trigonal RuPbTeO6 (P312) (biaxially strained by +1% in the (0001) plane) was studied in hybrid DFT (HSE06), where its unit-cell edge length a equals 5.286 Å, its cell length c equals 5.360 Å, its ρ_calc equals 6.809 g cm⁻³, its avg. NN distance rNN equals 2.017 Å, its smallest first-neighbour distance of tellurium equals 1.940 Å and its largest Te–ligand distance in the first coordination shell equals 1.940 Å.
Within DFT (r2SCAN), BaP3 (C2/m) (+2% biaxial strain in the (100) plane) is found to have an atomic volume of 25.5 Å3/atom.
Within BLYP, Ba2SrPd6Sn3 (C2/m) is found to have a DOS within ~0.4 eV of EF of 0.595 states/eV per atom.
tetragonal Na2RbFrOBr2 (I4mm) was studied in DFT (PBEsol), where its bulk modulus equals 14 GPa.
rhombohedral ordered Ba0.5Sr0.5Te (R3m) was studied in DFT (r2SCAN), where its calculated minimum direct band gap equals 2.589 eV.
Within rVV10, trigonal ordered ReS1.25Se0.75 (P3m1) is found to have a bulk modulus of 37 GPa.
Al2InGa2As5 (Cm) was studied in PET-OMAD-S+D3(BJ) (machine-learned potential) (remark: without LO-TO splitting), where its highest-frequency Γ mode without LO–TO splitting equals 362 cm⁻¹.
Within MACE-MPA-0 (machine-learned potential), rhombohedral AlGaNP (R3m) is found to have a lowest zone-centre optic mode frequency (negative when imaginary) of 109.8 cm⁻¹.
Within B3PW91, tetragonal AlGa2PAs2 (I-4m2) (under an applied pressure of 0.5 GPa) is found to have a calculated minimum direct band gap of 2.512 eV.
zinc-blende manganous oxide was studied in r²SCAN+rVV10, where its atomic volume equals 13.4 Å3/atom. In experiments on MnO (Fm-3m), the volume is 10.97 Å³/atom (diffraction).
monoclinic Cd4SO3 (Cm) was studied in DFT (PBEsol) (remark: doubtful), where its VRH Poisson's ratio equals 0.401, its polycrystalline longitudinal sound velocity equals 3.127 km s⁻¹, its vt (polycrystal) equals 1.271 km s⁻¹ and its θD^el equals 163.7 K.
rhombohedral In2BiCsBr6 (R3) was studied in DFT (r2SCAN) (remark: doubtful: two programs disagree under PBEsol), where its calculated minimum direct band gap equals 2.396 eV.
Within DFT (r2SCAN), orthorhombic WNb5 (Cmmm) (remark: without LO-TO splitting) is found to have a highest-frequency Γ mode without LO–TO splitting of 228 cm⁻¹.
Within DFT (PBEsol), LiNO2 (Amm2) is found to have an atomic volume of 12.4 Å3/atom.
In3AlGaSb5 (Cm) was studied in hybrid DFT (HSE06), where its conduction-band effective mass equals 0.04 m_0.
Within PET-MAD-S 1.6 (machine-learned potential), beta-Ga2O3 (C2/m) (-1.6% uniaxial strain along [100]) is found to have a directionally averaged lattice thermal conductivity κL at 300 K of 15.89 W/mK and a κl,avg (300 K, no isotope scattering) of 16.05 W/mK. When unstrained Ga2O3 (β, C2/m) is measured, the thermal conductivity is 21 W/(m K).